{"compound": "InB₇P₆As₂", "space_group": "P3m1, no. 156", "system": "+0.8% (0001) biaxial strain", "method": "r2SCAN+D3(BJ)", "calculated electronic band gap [eV]": 0.00}
{"compound": "WC-type MoN", "method": "SevenNet-l3i5 (machine-learned potential)", "cell volume per atom [Å^3/atom]": 10.3, "observed": "MoN (P63mc): volume 10.01 Å³/atom (diffraction)"}
{"compound": "Mg₂RhCuO₆", "space_group": "R3, no. 146", "system": "uniaxial [112̄0] strain of +3%, laterally clamped", "method": "r2SCAN meta-GGA", "average distance from each atom to its closest neighbor [Å]": 1.965, "minimum first-shell coordination distance d_min of Rh [Å]": 1.930, "longest Rh bond length in the first coordination shell [Å]": 2.028}
{"compound": "Cr5Al2CN2", "space_group": "R-3m", "system": "spins alternating (11-20) planes", "method": "r2SCAN meta-GGA", "magnetization M [μ_B/atom]": 0.00}
{"compound": "NaAu₃ZrTe₄", "space_group": "P4̄2m, no. 111", "system": "-3.6% (100) biaxial strain", "method": "HSE06 hybrid DFT", "calculated electronic band gap [eV]": 1.46}
{"compound": "TiMo₅Ir₂", "space_group": "P4̄m2, no. 115", "method": "MS2", "D(E) averaged from about 0.2 eV below to about 0.2 eV above E_F [states/eV per atom]": 0.968}
{"compound": "CrRh₃", "space_group": "Pm3̄m, no. 221", "system": "ε_[111] = +1.2%, uniaxial", "method": "PBEsol+DMFT", "calculated electronic band gap [eV]": 0.00}
{"compound": "Zn₅Se₄Te", "space_group": "I4/mmm, no. 139", "method": "WC", "remark": "doubtful: it includes the strain energy of another functional's geometry", "ΔH_f [eV/atom]": -0.34}
{"compound": "La₄Ni₄Ge₂AsP", "space_group": "Imm2, no. 44", "system": "ε_[010] = +2.4%, uniaxial", "method": "r2SCAN meta-GGA", "cell volume per atom [Å^3/atom]": 20.8}
{"compound": "wurtzite GaAs", "method": "v2-sregTM", "optical absorption threshold at 10 per micron [eV]": 2.256, "R(589 nm) [%]": 37.26, "n at 589 nm": 4.109, "absorption index k at 589 nm": 0.306, "n at 193 nm": 1.070, "absorption index k at 193 nm": 2.648, "observed": "GaAs (F-43m): refractive index 3.27 (single crystal, at 10600 nm)"}
{"compound": "Mg₂LiAlTe₄", "space_group": "I4̄2m, no. 121", "method": "HSE06 hybrid DFT", "ΔH_f [eV/atom]": -0.94}
{"compound": "Rb₂TiClBr₅", "space_group": "I4mm, no. 107", "method": "rSCAN", "remark": "doubtful", "electron band mass [m₀]": 2.23}